Calculated properties

KLiSiF6 (F-43m) by r2SCAN → calculated smallest direct gap 8.92 eV
ScSbO<sub>3</sub> (Pnma) by HSE06 → calculated smallest direct gap 3.55 eV
ZnHg<sub>2</sub>BaS<sub>4</sub> (I222) by HSE06 → calculated smallest direct gap 2.34 eV
Tl<sub>2</sub>C<sub>2</sub>O<sub>5</sub> (C2/c) by HSE06 → calculated smallest direct gap 4.39 eV
TlICl (I4/mmm) by HSE06 → calculated smallest direct gap 2.59 eV
OsLi<sub>4</sub>H<sub>6</sub> (R-3c) by HSE06 → calculated smallest direct gap 4.01 eV
potassium hexafluoroantimonate(V) (KSbF<sub>6</sub>) (P4<sub>2</sub>/mcm) by HSE06 → calculated smallest direct gap 7.72 eV, bandgap calculated with spin–orbit coupling (SOC) 7.72 eV
HfPbSe<sub>3</sub> (Pnma) by HSE06 → calculated smallest direct gap 1.57 eV
inverse perovskite Ba<sub>3</sub>GeO (Pnma) by r2SCAN+rVV10 → calculated smallest direct gap 0.44 eV; vs measured: optical gap 0.58 eV (at an unstated temperature, by diffuse reflectance, on a polycrystal)
Sn<sub>4</sub>Ca<sub>3</sub>Se<sub>7</sub> (R-3m) by r2SCAN+rVV10 → calculated smallest direct gap 0.75 eV
BiCaO<sub>2</sub>Cl (P2<sub>1</sub>/m) by HSE06 → calculated smallest direct gap 4.96 eV
Zr<sub>2</sub>CeO<sub>6</sub> (Pmmn) by HSE06 → calculated smallest direct gap 4.00 eV
Sn<sub>2</sub>SrBr<sub>6</sub> (C2/m) by HSE06 → calculated smallest direct gap 3.63 eV
MgCs<sub>3</sub>BrCl<sub>4</sub> (I4/mcm) by r2SCAN+rVV10 → calculated smallest direct gap 4.98 eV
tritin tetraoxide (Sn<sub>3</sub>O<sub>4</sub>) (P2<sub>1</sub>/c) by HSE06 → calculated smallest direct gap 2.76 eV
α-gallium oxide hydroxide (Pnma) by HSE06 → calculated smallest direct gap 5.47 eV; vs measured: GaO(OH) (α, orthorhombic, Pnma): optical gap 5.27 eV (direct allowed, sol-gel film on quartz annealed at 300 C, UV-VIS absorption)
scheelite-type potassium tetraoxotechnetate(VII) (I4<sub>1</sub>/a) by HSE06 → calculated smallest direct gap 4.77 eV
Cu<sub>2</sub>CaS<sub>2</sub> (P-3m1) by HSE06 → calculated smallest direct gap 2.48 eV
rhombohedral calcium monouranate by HSE06 → calculated smallest direct gap 4.13 eV
MnPbBa<sub>2</sub>O<sub>6</sub> (Fm-3m) by r2SCAN+U → calculated smallest direct gap 0.29 eV
AuYTe<sub>2</sub> (P3m1) by r2SCAN → calculated smallest direct gap 0.78 eV
thallium(III) oxychloride (TlOCl) (R-3m) by HSE06 → calculated smallest direct gap 2.00 eV
Sn<sub>2</sub>TeO<sub>7</sub> (P-1) by HSE06 → calculated smallest direct gap 2.48 eV
Li<sub>4</sub>Rb<sub>2</sub>O<sub>3</sub> (I4/mmm) by HSE06 → calculated smallest direct gap 3.11 eV
ZnLa<sub>2</sub>O<sub>4</sub> (Cmce) by HSE06 → calculated smallest direct gap 3.29 eV
Ac<sub>2</sub>YGdO<sub>6</sub> (P2<sub>1</sub>/c) by r2SCAN → calculated smallest direct gap 4.74 eV
KScS2 (R-3m) by PBE → calculated smallest direct gap 2.45 eV
PaLaO<sub>4</sub> (I4<sub>1</sub>/amd) by r2SCAN → calculated smallest direct gap 3.32 eV
K<sub>2</sub>Te<sub>2</sub>S (Cc) by r2SCAN → calculated smallest direct gap 1.03 eV
melilite-type dibarium magnesium disilicate by r2SCAN → calculated smallest direct gap 5.31 eV
Ga<sub>3</sub>ScN<sub>4</sub> (P3m1) by HSE06 → calculated smallest direct gap 3.32 eV, crystal density 5.56 g/cm³
Sr(OH)Br (C2/m) by HSE06 → calculated smallest direct gap 5.75 eV